DFT results

With r²SCAN-L, we obtain for Sc₂Ru₆B [Fm3̄m] a formation energy per atom of -0.3 eV atom⁻¹.
Calculations on Ba3MgTa2O9 [P-3m1] (at 3 GPa) with HSE06 yield a cell length a of 5.734 Å, a lattice parameter c of 7.048 Å, a density of 7.795 g/cc, an average nearest-neighbor distance of 2.150 Å, a minimum first-shell coordination distance d_min of Ba of 2.855 Å and a longest Ba bond length in the first coordination shell of 2.895 Å. As measured, Ba3MgTa2O9 (P-3m1) at ambient pressure has a = 5.774, c = 7.094 Å (diffraction). As measured, Ba3MgTa2O9 (hexagonal perovskite, P-3m1) at ambient pressure has a density of 7.637 g/cm³ (ceramic, X-ray density).
With vdW-DF-C09, we obtain for NaBaHgBi [F-43m] (+1% biaxial strain in the (111) plane) (remark: doubtful) an electron band mass of 0.28 m0.
Calculations on Al4AsSb3 [R3m] with PBEsol (remark: without LO-TO splitting) yield a highest-frequency Γ mode without LO–TO splitting of 353 cm⁻¹.
Calculations on HfTaSe₄ [C2/m] with MS-PBEl (remark: doubtful: it includes the strain energy of another functional's geometry) yield a formation energy per atom of -1.0 eV atom⁻¹.
With PBEsol, we obtain for FeCo₃Pt₃ [Cm] a volume of 13 Å³/atom.
With HSE06, we obtain for Lu₂OS₂ [P2₁/c] (at 5 GPa) a calculated smallest valence-to-conduction band gap at the same k-point of 3.788 eV.
Calculations on RbLiAg2Se2 [C2/m] with PBEsol yield an electron band mass of 0.39 m0.
With mBEEF, we obtain for MoIr₃Si₅ [P3m1] a formation energy per atom of -0.4 eV atom⁻¹.
Calculations on Hg5S3Se2 [Cm] (+2.4% uniaxial strain along [010], other dimensions held) with PBE0 yield a calculated smallest valence-to-conduction band gap at the same k-point of 0.610 eV.
Calculations on K3LuH2F4 [C2/m] with PBEsol yield a bulk modulus of 26 GPa.
Calculations on Ba₂SrUO₆ [Fm3̄m] with PBEsol yield a volume of 17 Å³/atom.
With HSE06, we obtain for TaMoC₂ [P6̄m2] a lowest optical phonon frequency at Γ (imaginary shown as negative) of 149.5 cm⁻¹.
With PBEsol, we obtain for Co₂NiCu₂ [C2/m] (+1% axial strain in the [010] direction) a volume of 11 Å³/atom.
With HSE06, we obtain for YAgSn₂S₄ [P2/m] a calculated smallest valence-to-conduction band gap at the same k-point of 1.347 eV.
Calculations on ScZrTaO₆ [P4₂nm] (at 10 GPa) with r2SCAN yield a change in cell volume of -4.207 %.